DFT results

At the DFT (LDA) level, GaTe (space group R-3m, No. 166) (+1.5% uniaxial strain along [11-20]) shows a cell volume per atom of 29.5 A^3/atom. When unstrained GaTe (C2/m) is measured, the volume is 29.94 Å³/atom (diffraction).

At the PET-OMat-S (machine-learned potential) level, Ni3Sr2 (space group Immm, No. 71) shows a cell volume per atom of 20.5 A^3/atom.